Simulation summary

1. Ca3FeSb in Pm-3m: r²SCAN mean atomic volume 29.8 A^3/atom
2. InGeSiP in Pmm2: r²SCAN+rVV10 bulk modulus K 76 GPa
3. Be3PdTe2Se2 in P42/mmc, temperature: 300: Boltzmann equation in PET-MAD, on a structure that the potential relaxed and DFT didn't ratio of coherences' conductivity κC to total lattice thermal conductivity at 300 K (Boltzmann equation, machine-learned force field) 0.93 %, relative contribution of four-phonon processes to the scattering of heat-carrying modes at 300 K, from the Boltzmann transport equation with a machine-learned potential 7.6 %, thermal-conductivity-weighted median phonon mean free path at 300 K from the BTE with a machine-learning interatomic potential 50.6 nm, κ_lat (a axis, 300 K, MLIP-BTE) 19.04 W m⁻¹ K⁻¹, lattice thermal conductivity κb at 300 K from BTE calculations with an ML potential 19.04 W m⁻¹ K⁻¹, lattice thermal conductivity along the c axis at 300 K (BTE, MLIP) 5.08 W m⁻¹ K⁻¹
4. Ca2SeS in R-3m, temperature: 300: Boltzmann equation in r²SCAN mean phonon thermal conductivity at 300 K calculated with the r2SCAN functional 9.8 W m⁻¹ K⁻¹, 300 K lattice thermal conductivity (LTC) in the lowest-κ direction from r2SCAN Boltzmann transport calculations 9.56 W m⁻¹ K⁻¹, ratio of largest to smallest principal lattice thermal conductivity at 300 K from the phonon Boltzmann equation at the r²SCAN level 1.04, mean relative phonon linewidth at 300 K (BTE, r2SCAN) 0.84 %, coherence fraction κC/(κP + κC) at 300 K from r2SCAN BTE calculations 1.04 %
5. monoclinic NaCuMgTiO4 in #11: r²SCAN+U electronic part of the relative permittivity (εel) 4.57, lowest optical phonon frequency ω_opt(Γ) 62 1/cm, maximum zone-center phonon frequency with LO-TO splitting 765 1/cm, lowest polar transverse optical phonon frequency ωTO 86 1/cm, static birefringence 6.53
6. La2Bi2Ti3O12 in I4/mmm: HSE06 calculated minimum direct band gap 3.91 eV, calculated E_gap with SO coupling 3.45 eV, mass per unit volume 7.16 g/cm³, decomposition energy ΔEd (compound minus competing phases) 7 meV/atom
7. tetragonal Hf2Ru4CdTe in #141: PBEsol bulk modulus K 212 GPa
8. Sc2WC2N in P63/mmc, (10-14) surface: r²SCAN surface formation energy 2.02 J m⁻²
9. orthorhombic Dy3GaO6 in #36, (221) facet: r²SCAN (remark: may be polar) surface formation energy 1.30 J m⁻²
10. monoclinic Cu3O4 in #14: r²SCAN+U G 54 GPa, tensile modulus 137 GPa
11. NaCl-type LaP: HSE06 calculated E_gap 0.15 eV
12. orthorhombic Be2GeSiN4 in #31: HSE06 ΔEf -1.00 eV atom⁻¹
13. tetragonal TiSnO3: r²SCAN mean atomic volume 13.3 A^3/atom
14. orthorhombic KPdF5 in #19, wavelength: 193: HSE06 with independent particles, at long wavelengths static refractive index (HSE06, independent-particle approximation) 1.69, static-limit birefringence Δn(0) at the HSE06 independent-particle level 0.024
15. monoclinic CsAgZnTiS4 in #3: HSEsol ΔEf -1.13 eV atom⁻¹
16. cubic Mo3FeNi2C in #227: r²SCAN maximum on-site magnetic moment 2.95 Bohr magnetons, spontaneous magnetization 0.49 T, magnitude of the spin polarization at the Fermi level 22 %, energy advantage of parallel spin alignment over the best alternative arrangement 30 meV per magnetic atom
17. orthorhombic Sc2B3 in #63: r²SCAN ΔEf -0.77 eV atom⁻¹
18. tetragonal Mg5Ag2Sb4 in #111, (111) facet: r²SCAN surface formation energy 0.38 J m⁻²
19. rhombohedral CaPb2SnTe4 in #166, temperature: 300, mass of: Ca, mass: 72.6: Boltzmann equation in r²SCAN, with Ca's mass set to 72.6 r2SCAN Boltzmann-transport lattice thermal conductivity κ_lat at 300 K, averaged over x, y and z, with the mass of one element artificially changed 0.71 W m⁻¹ K⁻¹, lattice thermal conductivity along the most conductive direction at 300 K (BTE, r2SCAN, atomic mass of one element changed) 0.75 W m⁻¹ K⁻¹, κ_lat along the lowest-conductivity axis (T = 300 K, BTE, r²SCAN, mass of one atomic species changed) 0.65 W m⁻¹ K⁻¹, r2SCAN-BTE phonon thermal conductivity anisotropy factor (highest/lowest direction) at 300 K after changing the atomic mass of one element 1.16, r2SCAN BTE isotope-pure κph at T = 300 K, averaged over directions, with one element assigned a different mass 0.71 W m⁻¹ K⁻¹, mean relative phonon linewidth at 300 K (BTE, r2SCAN, one element's mass changed) 7.75 %
20. Rb2BrCl5 in Pmn21: r²SCAN+rVV10 bulk modulus K 15 GPa
21. hexagonal PbTiO3 in #186: r²SCAN magnetic moment per atom 0.00 μB/atom
22. rhombohedral Li3Mo2N4 in #166: r²SCAN bulk modulus K 147 GPa
23. tetragonal HoOCl in #129: HSE06 (remark: 4f levels left out) calculated minimum direct band gap 6.61 eV
24. monoclinic AgO in #12: r²SCAN mean atomic volume 13.3 A^3/atom; vs expt.: AgO (C2/c): volume = 13.31 Å³/atom (diffraction)
25. triclinic Cu3V4WO16 in #2: r²SCANh (remark: the magnetic order is undecided) magnetic moment per atom 0.04 μB/atom
26. Sr2Hf7O16 in R-3: r²SCAN, of the electrons alone, at long wavelengths optical anisotropy Δn 0.025, real part of the refractive index 2.058
27. tetragonal Lu3Sc4MgIr8 in #123: phonons alone in r²SCAN, at 300 K electron mean free path λ at 300 K (r2SCAN) 87.5 nm
28. tetragonal SrPt2B2C in #139: r²SCAN mean atomic volume 13.4 A^3/atom
29. Y2ThGe4Si8O4 in R-3m, temperature: 300: r²SCAN largest eigenvalue of κ_lat (r2SCAN, phonon BTE, T = 300 K) 20.65 W m⁻¹ K⁻¹, Tr(κL)/3 of the isotopically pure material at 300 K (BTE, r2SCAN functional) 16.68 W m⁻¹ K⁻¹, proportion of heat-carrying phonon scattering due to four-phonon interactions in an r2SCAN BTE calculation at 300 K 5.6 %, MFP below which phonons contribute 50% of κ_lat at 300 K (r²SCAN, BTE) 47.9 nm, r2SCAN phonon thermal conductivity in the a direction at 300 K from Boltzmann transport theory 20.65 W m⁻¹ K⁻¹, lattice thermal cond. κ_latt ∥ b (T = 300 K, r2SCAN, Boltzmann eq.) 20.65 W m⁻¹ K⁻¹
30. orthorhombic SrB2O4 in #60: r²SCAN+rVV10 mass per unit volume 3.41 g/cm³, decomposition energy ΔEd (compound minus competing phases) 16 meV/atom, cohesive energy (E_coh) 6.63 eV atom⁻¹
31. diopside (CaMgSi2O6) in C2/c: a fit to the RPA's screening (on r²SCAN's bands) inverse screening radius 1.45 Å⁻¹
32. orthorhombic Li2HgSiSe4 in #31: r²SCAN+rVV10 ΔEf -0.83 eV atom⁻¹